Computed values

Within DFT-LDA, TiSi$_{2}$O$_{6}$ (C222, No. 21) is found to have an atomic volume of 15.5 A^3/atom.

Fe$_{2}$OF$_{3}$ (Cmcm, No. 63) (ε$_{biax}$ = +1% in the (001) plane) was studied in PBE+U (remark: not the ground state; doubtful), where its N(E) within ~0.4 eV of E$_{F}$ equals 0.261 states/eV per atom and its electron spin polarization in an energy window around E$_{F}$ equals -100 %.

Within GGA-PBEsol, SnLi$_{2}$F$_{6}$ (P$\bar{3}$1m, No. 162) (+0.5% uniaxial deformation along [11$\bar{2}$0]) is found to have a m$_{e}$* of 0.79 m0.

MgGe2TiTe5 (P3m1) (+2.25% shear strain between [1-100] and [0001]) was studied in DFT-LDA, where its N(E) within ~0.2 eV of E$_{F}$ equals 0.434 states/eV per atom, its maximum local spin moment equals 0.008 μB, its energy difference ΔE with respect to the unstrained lattice equals 0.472 meV atom⁻¹ and its τ equals 0.232 GPa.

brookite TiO$_{2}$ (Pbca, No. 61) (ε$_{biax}$ = +0.5% in the (001) plane) was studied in GGA-PBEsol, where its a-axis lattice constant equals 5.141 Å, its unit cell dimension b equals 9.219 Å, its cell parameter along the c axis equals 5.418 Å, its density equals 4.131 g cm⁻³, its average nearest-neighbor distance equals 1.879 Å and its shortest center-to-vertex distance in the O coordination polyhedron equals 1.859 Å. Experiment gives TiO2 (oP24, Pbca) a = 9.19 Å (on the paper's own axes). Experiment gives unstrained TiO2 (brookite, Pbca) a density of 4170 kg/m³.

In$_{3}$Lu (Pm$\bar{3}$m, No. 221) (ε$_{biax}$ = -2.4% in the (001) plane) was studied in GGA-PBEsol, where its density equals 9.685 g cm⁻³, its average nearest-neighbor distance equals 3.113 Å, its shortest center-to-vertex distance in the Lu coordination polyhedron equals 3.113 Å, its longest center-to-vertex distance in the Lu coordination polyhedron equals 3.182 Å and its relative change in the (001) interplanar spacing equals 1.884 %.

Within r²SCAN, Hf$_{2}$ScKO$_{6}$ (Amm2, No. 38) is found to have an atomic volume of 13.8 A^3/atom.

WHfCN (P3m1, No. 156) was studied in rSCAN, where its heat of formation equals -0.74 eV per atom.

Within SevenNet-l3i5 (machine-learned potential), InScSi$_{2}$O$_{7}$ (C2, No. 5) (under +0.75% shear between [010] and [001]) is found to have an energy difference ΔE with respect to the unstrained lattice of 0.176 meV atom⁻¹ and a τ of 0.624 GPa.

ordered Ge$_{1.5}$Si$_{1.5}$N$_{4}$ (R$\bar{3}$m, No. 166) (-1.2% uniaxial deformation along [0001]) was studied in PET-OMAD-S (machine-learned potential), where its energy difference ΔE with respect to the unstrained lattice equals 2.492 meV atom⁻¹ and its σ$_{uniaxial}$ (tensile > 0) equals -7.387 GPa.

Within Tersoff (force field), GeSi$_{2}$ (P$\bar{3}$m1, No. 164) (-1.2% uniaxial deformation along [1$\bar{1}$00]) is found to have an energy difference ΔE with respect to the unstrained lattice of 1.348 meV atom⁻¹ and a σ$_{uniaxial}$ (tensile > 0) of -1.724 GPa.

Within r²SCAN, Sn$_{2}$PdAg$_{5}$ (Pmm2, No. 25) is found to have a heat of formation of -0.07 eV per atom.

Within GGA-PBE, LuY$_{3}$O$_{6}$ (R3, No. 146) (ε$_{biax}$ = +3.6% in the (0001) plane) (remark: doubtful) is found to have an energy difference ΔE with respect to the unstrained lattice of 33.28 meV atom⁻¹.

Within rev-vdW-DF2, Pb$_{2}$AsI (Amm2, No. 38) (at 3 GPa) is found to have an a-axis lattice constant of 4.485 Å, a unit cell dimension b of 4.417 Å, a cell parameter along the c axis of 12.16 Å, a density of 8.497 g cm⁻³, an average nearest-neighbor distance of 2.923 Å and a shortest center-to-vertex distance in the Pb coordination polyhedron of 2.684 Å.

Hf2ZrWC4 (C2/m) was studied in PET-OMat-S (machine-learned potential), where its Voigt–Reuss–Hill shear modulus equals 180.9 GPa, its Hill-averaged Young's modulus equals 438.5 GPa, its ν$_{VRH}$ equals 0.212, its aggregate compressional wave velocity V$_{P}$ equals 6.484 km/s, its transverse wave speed c$_{T}$ in a polycrystalline solid equals 3.920 km/s and its Debye temperature from elastic constants equals 563.7 K.

Within GGA-PBEsol, Hf$_{2}$N$_{2}$S (P6$_{3}$/mmc, No. 194) (ε$_{biax}$ = -3% in the (0001) plane) is found to have an a-axis lattice constant of 3.450 Å, a cell parameter along the c axis of 12.93 Å, a density of 10.39 g cm⁻³, an average nearest-neighbor distance of 2.189 Å, a shortest center-to-vertex distance in the S coordination polyhedron of 2.743 Å and a longest center-to-vertex distance in the S coordination polyhedron of 3.096 Å.

Within DFT-LDA, InSc$_{2}$BN$_{4}$ (P2/m, No. 10) is found to have a calculated band-gap energy of 0.17 eV.

Hg$_{2}$AsI (R3m, No. 160) was studied in vdW-DF-C09, where its N(E) within ~0.2 eV of E$_{F}$ equals 0.042 states/eV per atom, its Voigt–Reuss–Hill shear modulus equals 5.97 GPa, its Hill-averaged Young's modulus equals 16.94 GPa, its elastic tensor component C$_{33}$ equals 37.60 GPa and its elastic tensor component C$_{44}$ equals 0.90 GPa.

ordered W$_{0.75}$Mo$_{0.25}$O$_{3}$ (Pmm2, No. 25) was studied in GGA-PBE, where its atomic volume equals 14.4 A^3/atom.

Within GGA-PBE, Sn$_{2}$Ag$_{3}$Pd$_{3}$ (Pm, No. 6) (at the lattice parameters of Ni$_{3}$Ag$_{3}$Sn$_{2}$) is found to have a N(E) within ~0.2 eV of E$_{F}$ of 0.404 states/eV per atom.

WSiC$_{2}$ (P$\bar{4}$m2, No. 115) was studied in DFT-LDA, where its heat of formation equals 0.45 eV per atom.

Within PET-OMat-S (machine-learned potential), ordered Zn$_{0.5}$Cd$_{0.5}$Te (P$\bar{4}$m2, No. 115) (ε$_{biax}$ = +2.4% in the (001) plane) is found to have a lowest q = 0 optical phonon frequency ν$_{opt}$ (minus sign if imaginary) of 43.92 cm-1.

Within GGA-PBE, LiMn (Pm$\bar{3}$m, No. 221) (remark: not the ground state) is found to have a net magnetic moment μ of 1.84 Bohr magnetons per atom.

AlN (P63/mmc) was studied in DFT-LDA (remark: without LO-TO splitting), where its top zone-centre optical mode equals 879 cm-1. When AlN (F-43m) is measured, the highest zone-centre phonon is 646 cm⁻¹ (film, infrared spectroscopic ellipsometry).